Simulation summary

ordered AlP0.75As0.25 (space group Cm, #8), (010) surface, 3.9 Å film by HSE06@PBE -> calculated band gap 3.02 eV
ordered Ge0.25Si0.75 (space group Pmn2_1, #31), neutral Si vacancy (VSi) (next to 1 Ge and 3 Si), 32-atom cell by PBEsol -> calculated gap between filled and empty levels 0.000 eV
SnSi5 (space group Imm2, #44), (010) surface, 17.8 Å film, hydrogen-capped by LDA -> electron affinity 3.92 eV
ordered GaAs0.2Sb0.8 (space group Imm2, #44), (100) surface, 6.5 Å film by MACE-MPA-0 (machine-learned potential) -> surface energy 0.43 J/m2
Hg2PI (space group R3m, #160), sheet, 2 layers by PBE+D3(BJ) (remark: doubtful) -> density of states within about 0.2 eV of the Fermi level 0.052 states/eV per atom
InGaAlN3 (space group P3m1, #156), neutral Al antisite on the Ga site (AlGa) (site 1 of 2), 36-atom cell by HSE06@PBE -> calculated widest gap near the Fermi level 1.942 eV, calculated gap between filled and empty levels 1.942 eV
Cd2HfO4 (space group Pbam) by PBE -> density 8.229 g/cm³, mean distance to the nearest neighbour 2.145 Å, lattice constant a 5.570 Å, lattice constant b 10.47 Å, lattice constant c 3.233 Å, mean distance from Hf to its 6 nearest neighbours 2.107 Å
Ti3CN2 (space group P21/m), neutral C vacancy, 24-atom cell by revTPSS -> density of states within about 0.4 eV of the Fermi level 0.358 states/eV per atom
CoNi3Si4 (space group Pm, #6), Pt-on-Ni substitution (PtNi) (site 1 of 3), 1 in 12 by PBEsol -> density of states within about 0.4 eV of the Fermi level 0.285 states/eV per atom
delta′-Ti2N (space group I4_1/amd, #141) by LDA (remark: doubtful: it includes the strain energy of another functional's geometry) -> formation energy -1.62 eV/atom; vs measured: Ti2N (P42/mnm): formation enthalpy -397.4 kJ/mol, or -1.373 eV/atom (handbook value quoted as experimental)
CuPt (space group P4/mmm, #123) by LAK (remark: doubtful) -> density of states within about 0.4 eV of the Fermi level 0.751 states/eV per atom
ordered AlP0.2As0.6Sb0.2 (space group R3m, #160), neutral Al vacancy (VAl) (next to 4 As), 40-atom cell, from the pure elements by LDA (remark: doubtful) -> formation energy 3.39 eV
ordered CdS0.5Se0.5 (space group Pmn2_1, #31) by HSE06@PBE -> calculated band gap 1.52 eV
CsMo3Se3 (space group P63/m), Cl substituting for Se, 1 in 12 by PBEsol -> lattice constant a 9.546 Å, lattice constant c 4.467 Å, mean distance from the doped site to its 4 nearest neighbours 2.605 Å, change in volume per atom -0.252 %
AuAg9Bi2 (space group Cmmm, #65) by PBEsol -> formation energy 0.04 eV/atom
ordered Hf0.5Ti0.5O2 (space group P4/nbm, #125) by MACE-MPA-0 (machine-learned potential) -> volume 10.6 Å³/atom